First-principles data

At the GGA-PBEsol level, BiSc3O6 in R3 shows a Voigt–Reuss–Hill shear modulus of 68.16 GPa, a Young's modulus (Voigt–Reuss–Hill average) of 178.6 GPa, an elastic stiffness c11 of 278.6 GPa, an elastic stiffness c12 of 142.8 GPa and an elastic stiffness c13 of 102.1 GPa.

At the MACE-MPA-0 (machine-learned potential) level, ZnMg3O4 in P4/mmm shows a Voigt–Reuss–Hill shear modulus of 97.55 GPa, a Young's modulus (Voigt–Reuss–Hill average) of 241.7 GPa and a relative total energy (R-3m phase taken as zero) of 0.02 meV/atom.

At the GGA-PBE level, galena (lead sulphide) in Fm-3m (input structure in space group R3m) shows a Voigt–Reuss–Hill shear modulus of 29.20 GPa, a Young's modulus (Voigt–Reuss–Hill average) of 73.61 GPa, an elastic stiffness c11 of 125.3 GPa, an elastic stiffness c12 of 14.10 GPa, an elastic stiffness c44 of 18.40 GPa and an energy difference ΔE vs. the rock salt (B1) structure of 0.00 meV/atom. When PbS (Fm-3m) is measured, the shear modulus is 31.9 GPa (galena, 298 K, Voigt-Reuss-Hill average), the Young's modulus is 68.95 GPa (polycrystal, resonant ultrasound spectroscopy), the C11 is 126.1 GPa (rock salt, 300 K), the C12 is 28.9 GPa (galena, 298 K) and the C44 is 23 GPa (300 K).

According to PET-OMat-S (machine-learned potential), NbW4C5 in I4/mmm has a Voigt–Reuss–Hill shear modulus of 116.3 GPa, a Young's modulus (Voigt–Reuss–Hill average) of 314.1 GPa, an elastic stiffness c11 of 562.9 GPa, an elastic stiffness c12 of 291.0 GPa, an elastic stiffness c13 of 207.5 GPa and an elastic stiffness c33 of 605.5 GPa.

At the Stillinger-Weber (force field) level, Zn2SeTe in R3m shows a Voigt–Reuss–Hill shear modulus of 32.72 GPa, a Young's modulus (Voigt–Reuss–Hill average) of 86.13 GPa, an elastic stiffness c11 of 133.8 GPa, an elastic stiffness c12 of 61.87 GPa, an elastic stiffness c13 of 49.15 GPa and an elastic stiffness c33 of 118.8 GPa.

According to PET-OMAD-S (machine-learned potential), W4V in Fmmm has a Voigt–Reuss–Hill shear modulus of 107.4 GPa and a Young's modulus (Voigt–Reuss–Hill average) of 284.5 GPa.

At the SevenNet-0 (machine-learned potential) level, InSc3N4 in Pm-3m shows a Voigt–Reuss–Hill shear modulus of 101.6 GPa, a Young's modulus (Voigt–Reuss–Hill average) of 260.7 GPa, an elastic stiffness c11 of 324.8 GPa, an elastic stiffness c12 of 138.3 GPa and an elastic stiffness c44 of 107.5 GPa.

At the PET-MAD-S 1.6 (machine-learned potential) level, Bi4InAu3 in P-3m1 shows a Voigt–Reuss–Hill shear modulus of 15.55 GPa, a Young's modulus (Voigt–Reuss–Hill average) of 43.11 GPa, an elastic stiffness c11 of 83.68 GPa, an elastic stiffness c12 of 59.12 GPa, an elastic stiffness c13 of 51.20 GPa and an elastic stiffness c33 of 78.23 GPa.

At the SevenNet-0 (machine-learned potential) level, TiNbCl6 in Fm-3m shows a Voigt–Reuss–Hill shear modulus of 19.35 GPa, a Young's modulus (Voigt–Reuss–Hill average) of 48.75 GPa, an elastic stiffness c11 of 77.06 GPa, an elastic stiffness c12 of 12.22 GPa, an elastic stiffness c44 of 13.51 GPa and a VRH Poisson's ratio of 0.260.

At the PET-OMat-S (machine-learned potential) level, B1 magnesia shows a Voigt–Reuss–Hill shear modulus of 116.5 GPa, a Young's modulus (Voigt–Reuss–Hill average) of 278.6 GPa, an elastic stiffness c11 of 271.4 GPa, an elastic stiffness c12 of 93.15 GPa, an elastic stiffness c44 of 139.4 GPa and a VRH Poisson's ratio of 0.196. In the lab, MgO (Fm-3m) shows a shear modulus of 128 GPa (recommended reference value G0, fully dense), a Young's modulus of 310 GPa (at room temperature, on a single crystal), a C11 of 286 GPa (periclase, single crystal, 298 K), a C12 of 95.1 GPa (periclase, single crystal, 298 K), a C44 of 148 GPa (single crystal, 298 K, adiabatic) and a Poisson's ratio of 0.175.

According to GGA-PBEsol, SnHfSrBaO6 in P4/nmm has a Voigt–Reuss–Hill shear modulus of 99.79 GPa, a Young's modulus (Voigt–Reuss–Hill average) of 248.6 GPa, an elastic stiffness c11 of 289.2 GPa, an elastic stiffness c12 of 113.1 GPa and an elastic stiffness c13 of 83.77 GPa.

According to PET-OMAD-S (machine-learned potential), In3AlPSb3 in Pmm2 has a Voigt–Reuss–Hill shear modulus of 22.75 GPa and a Young's modulus (Voigt–Reuss–Hill average) of 58.82 GPa.

At the PET-MAD-S 1.6 (machine-learned potential) level, ZrSiC2 in P63mc shows a Voigt–Reuss–Hill shear modulus of 70.85 GPa, a Young's modulus (Voigt–Reuss–Hill average) of 185.0 GPa, an elastic stiffness c11 of 263.9 GPa, an elastic stiffness c12 of 87.25 GPa, an elastic stiffness c13 of 113.8 GPa and an elastic stiffness c33 of 269.8 GPa.

At the PET-OMat-S (machine-learned potential) level, Cd4HgS5 in R3m shows a Voigt–Reuss–Hill shear modulus of 17.32 GPa, a Young's modulus (Voigt–Reuss–Hill average) of 46.82 GPa, an elastic stiffness c11 of 77.28 GPa, an elastic stiffness c12 of 44.18 GPa, an elastic stiffness c13 of 35.90 GPa and an elastic stiffness c33 of 86.08 GPa.

At the GFN1-xTB (tight binding) level, AlGa2PAs2 in I-4m2 shows a Voigt–Reuss–Hill shear modulus of 31.35 GPa, a Young's modulus (Voigt–Reuss–Hill average) of 80.73 GPa, an elastic stiffness c11 of 111.2 GPa, an elastic stiffness c12 of 30.60 GPa, an elastic stiffness c13 of 48.73 GPa and an elastic stiffness c33 of 91.88 GPa.

According to PET-MAD-S 1.6 (machine-learned potential), Nb4AsP3 in Cc (Cc order with 50% unlike pairs) has a Voigt–Reuss–Hill shear modulus of 96.14 GPa, a Young's modulus (Voigt–Reuss–Hill average) of 241.9 GPa, a max. Γ phonon freq. (computed cell) of 377.9 cm⁻¹ and an energy relative to the ordered C2 structure of -0.690 meV/atom.